DFT results

formula  space group  functional  volume per atom [Å^3/atom]  experimental value
MgZnB2O5  P-1  r2SCAN  10  -
BiSn2Te4  R-3m  PBEsol  32  -
Na2TlSb  Fm-3m  HSE06  27  -
BaRuBH  P4/nmm  r2SCAN  18  -
NaNbBr2Cl6  P-1  r2SCAN+rVV10  28  -
2H-MoTe2  P63/mmc  vdW-DF-cx  25  volume = 24.96 Å³/atom (diffraction)
Pt4BeZn2  P4/mmm  r2SCAN  14  -
RbYO2  R-3m  HSE06  17  -
GeRuTe  P21/c  r2SCAN  19  -
Ba2TlBi  Fm-3m  r2SCAN  39  -
TiNbS4  P2/m  r2SCAN  20  -
K2PdP2  Cmcm  r2SCAN+rVV10  26  volume = 26.05 Å³/atom (diffraction)